First-principles data

W₂Ni₃Si Laves phase by r2SCAN meta-GGA -> formation energy per atom -0.30 eV per atom
PbMnH2Cl8 (C2/m) by r2SCAN+U+rVV10 -> formation energy per atom -0.90 eV per atom
tetragonal LaSnTe (P4/nmm) by r2SCAN+rVV10 -> formation energy per atom -1.27 eV per atom
monoclinic MnInIBr₂ (P2₁/m) by r2SCAN+U+rVV10 -> formation energy per atom -0.86 eV per atom
three-layer Aurivillius La₂Bi₂Ti₃O₁₂ by r2SCAN meta-GGA -> formation energy per atom -2.99 eV per atom
hexagonal BaHfSe₃ (P6₃/mmc) by r2SCAN+rVV10 -> formation energy per atom -1.88 eV per atom
monoclinic CaAu₂GeSe₂S₂ (C2) by r2SCAN+rVV10 -> formation energy per atom -0.69 eV per atom
cubic LaYScMg (F-43m) by r2SCAN meta-GGA -> formation energy per atom 0.02 eV per atom
monoclinic ScHfAg (C2/m) by r2SCAN meta-GGA -> formation energy per atom -0.10 eV per atom
hexagonal TiMoP (P-62m) by r2SCAN meta-GGA -> formation energy per atom -0.99 eV per atom
orthorhombic Zr₂Co (Cmcm) by r2SCAN meta-GGA -> formation energy per atom -0.15 eV per atom; vs expt.: Zr2Co (I4/mcm): formation enthalpy -79.3 kJ/mol (by direct synthesis calorimetry)
tetragonal Ca₅Ir₂Bi (I4/mcm) by r2SCAN meta-GGA -> formation energy per atom -0.61 eV per atom
tetragonal Ca₂C (P4/mmm) by r2SCAN meta-GGA -> formation energy per atom -0.07 eV per atom
triclinic BaCuPd₂F₈ (P-1) by r2SCAN meta-GGA -> formation energy per atom -2.16 eV per atom
cubic LiPd₆Pt (Fm-3m) by r2SCAN meta-GGA -> formation energy per atom -0.20 eV per atom
triclinic Ag₄HgCl₇ (P-1) by r2SCAN+rVV10 -> formation energy per atom -0.70 eV per atom
orthorhombic NiSbO₂ (C222₁) by r2SCAN+U -> formation energy per atom -0.97 eV per atom
trigonal Ni₃Zn₂Ge (P-3m1) by r2SCAN meta-GGA -> formation energy per atom -0.24 eV per atom
tetragonal V₂W₃Ru (I4₁/amd) by r2SCAN meta-GGA -> formation energy per atom -0.10 eV per atom
hexagonal BaNi₃Ga₂ (P6/mmm) by r2SCAN meta-GGA -> formation energy per atom -0.29 eV per atom
orthorhombic CsPuNbO₆ (Imma) by r2SCAN+U -> formation energy per atom -2.69 eV per atom
trigonal MgZnNiTi₃O₉ (P3) by r2SCAN+U -> formation energy per atom -2.80 eV per atom
IrI3 (R-3) by r2SCAN+rVV10 -> formation energy per atom -0.20 eV per atom
RbGaGeSe3 (Cmcm) by r2SCAN+rVV10 -> formation energy per atom -0.77 eV per atom
tetragonal ScCo₄B₄ (P4₂/nmc) by r2SCAN meta-GGA -> formation energy per atom -0.44 eV per atom
tetragonal BaRuSnP (P4/nmm) by r2SCAN+rVV10 -> formation energy per atom -0.83 eV per atom
cubic Ra₂AcOsO₆ (Fm-3m) by r2SCAN meta-GGA -> formation energy per atom -2.57 eV per atom
rhombohedral Cu₆Zn₈Si (R-3) by r2SCAN meta-GGA -> formation energy per atom -0.04 eV per atom
monoclinic NbPt₈Zn₂ (C2/m) by r2SCAN meta-GGA -> formation energy per atom -0.48 eV per atom
tetragonal Ca₂Lu₂CSb₂ (I4/mmm) by r2SCAN+rVV10 -> formation energy per atom -1.09 eV per atom
monoclinic CsCuIrS₃ (P2₁/m) by r2SCAN meta-GGA -> formation energy per atom -0.69 eV per atom
tetragonal BaSn₂Bi₂ (I4/mmm) by r2SCAN+rVV10 -> formation energy per atom -0.40 eV per atom